Simulation summary

Cd5BeS3Se3 (space group P3m1) | MS1 | electron effective mass m*: 0.15 m_0
Cs4AuH3 (space group Fmmm), Fmmm order | hybrid DFT (HSE06) | E − E(Pmmm ordering): 1.609 meV/atom
orpiment (As2S3), -2.4% uniaxial strain along [001] | rev-vdW-DF2 | cell volume per atom: 23 Å³/atom; vs experiment: unstrained As2S3 (P21/c): volume 23.38 Å³/atom (diffraction)
TiFePt2 (space group I4/mmm) | HSE12s (remark: doubtful) | cell volume per atom: 15 Å³/atom
Ca2CuAgCoO2S2 (space group I-4m2) | OFR2 | mean density of states in a window of roughly ±0.2 eV centred on EF: 0.395 states/eV per atom | spin polarization P close to the Fermi level: -82.85 % | largest local spin magnetic moment μ_spin: 1.266 μ_B
Ca3Bi2 (space group R-3c), on the lattice of Sr3Bi2 | DFT (PBEsol) | calculated Eg: 0.4 eV
NiSi (space group Pmmn), +3.6% shear strain between [010] and [100] | HSEsol | calculated Eg: 0.0 eV; vs experiment: unstrained NiSi (Pnma): band gap 0 eV (metallic, no gap)
1T-NbS2 (space group P-3m1), -2.4% uniaxial strain along [1-100] | r²SCAN+D3(BJ) | ⟨ε⊥⟩: 0.482 %
In3Ga3N2As4 (space group P3m1) | PET-MAD-S 1.6 (machine-learned potential) (remark: without LO-TO splitting) | highest-frequency Γ mode without LO–TO splitting: 580 cm⁻¹
Zr3Ga4 (space group Immm) | mTASK | mean density of states in a window of roughly ±0.2 eV centred on EF: 0.374 states/eV per atom
rutile MgF2 (space group P42/mnm), +3% biaxial strain in the (110) plane, other dimensions held | QSGW | calculated Eg: 13.4 eV; vs experiment: unstrained MgF2 (P42/mnm): band gap 12.4 eV (reflectance)
Pb2GeO4 (space group Pnma) | DFT (r2SCAN) | cell volume per atom: 16 Å³/atom
CoCrS2Br2, sheet, -2% uniaxial strain along a shortest lattice vector | hybrid DFT (HSE06) | largest local spin magnetic moment μ_spin: 2.782 μ_B
YCoZn4 (space group F-43m), at 2.5 GPa | PET-MAD-S 1.6 (machine-learned potential) | cell volume per atom: 15 Å³/atom
Si2H8N2 (space group P21/c), at 2 GPa | G0W0+BSE | binding energy of the lowest zero-momentum exciton: 0.631 eV | photon energy of the first optically allowed exciton resonance: 4.645 eV | BSE refractive index at 589 nm: 1.822
CrAsSe (space group Pca21), spins up-down-up-down | DFT (r2SCAN) | largest local spin magnetic moment μ_spin: 3.118 μ_B | E − E(FM start): 108.0 meV per Cr atom
PbSrCrSnO6 (space group F-43m), on the lattice of BaSrCrSnO6 | DFT (PBEsol) (remark: doubtful: the average over energy may be far from the value at the Fermi level itself, and can even change the other way) | mean density of states in a window of roughly ±0.2 eV centred on EF: 0.436 states/eV per atom
Mo2O3 (space group R-3c), +2% uniaxial strain along [11-20] | PBEsol+DMFT | largest screened d-shell local moment in the paramagnetic phase: 0.041 μ_B | maximum instantaneous local moment of a d shell: 1.631 μ_B | effective mass enhancement: 1.149
Li2PbSnS2Se2 (space group P2), -1.5% biaxial strain in the (001) plane | hybrid DFT (HSE06) | distance from S to its farthest first-shell neighbor: 2.439 angstrom | ε⊥ (normal to the (001) plane): 1.855 %
AuAlSiSe4 (space group I-4) | SevenNet-0 (machine-learned potential) | C44: 21.89 GPa | VRH Poisson's ratio: 0.302 | longitudinal sound speed in the polycrystalline material: 3.189 km/s | polycrystalline shear wave velocity: 1.697 km/s | ΘD (elastic): 193.2 K
ZrMo2SnSe8 (space group P2/m) | DFT (r2SCAN) | mean density of states in a window of roughly ±0.4 eV centred on EF: 0.413 states/eV per atom
CoGe2 (space group Cmce), -1% uniaxial strain along [100] | DFT (PBEsol) | cell volume per atom: 14 Å³/atom
Cs4TaV3N8 (space group P-4m2), on the lattice of Cs4TaNb3N8 | hybrid DFT (HSE06) | calculated minimum direct band gap: 1.293 eV
LaCrCl2F4 (space group I4/mmm), spins alternating (101) planes | PBE0 | largest local spin magnetic moment μ_spin: 2.578 μ_B
LaCoPdSb2 (space group P4/nmm) | SevenNet-0 (machine-learned potential) | C44: 27.91 GPa | VRH Poisson's ratio: 0.390 | longitudinal sound speed in the polycrystalline material: 4.040 km/s | polycrystalline shear wave velocity: 1.716 km/s | ΘD (elastic): 207.8 K
CsNa2PO4 (space group I-42m), on the lattice of CsNa2VO4 | DFT (PBEsol) | calculated minimum direct band gap: 3.746 eV
BeMg2SeTe2 (space group Imm2), -2.4% biaxial strain in the (010) plane | AK13 | calculated minimum direct band gap: 3.064 eV
VRu7 (space group Fm-3m) | DFT (PBEsol) | formation enthalpy: 0.0 eV/atom
α-SnSe (space group Pnma), +2.4% shear strain between [100] and [010] | DFT (LDA) | electron effective mass m*: 0.10 m_0
NaYZn2Ga2 (space group P-3m1) | DFT (LDA) (remark: doubtful: it includes the strain energy of another functional's geometry) | formation enthalpy: -0.3 eV/atom
Ta2WNbSe8 (space group P-6m2) | DFT (LDA) | mean density of states in a window of roughly ±0.4 eV centred on EF: 0.550 states/eV per atom
CaPt3Si2 (space group P6/mmm), on the lattice of CaNi3Si2 | DFT (PBEsol) | mean density of states in a window of roughly ±0.2 eV centred on EF: 0.337 states/eV per atom | GH: 154.1 GPa | VRH Young's modulus: 411.1 GPa | C11: 574.3 GPa | C12: 278.0 GPa | C13: 327.7 GPa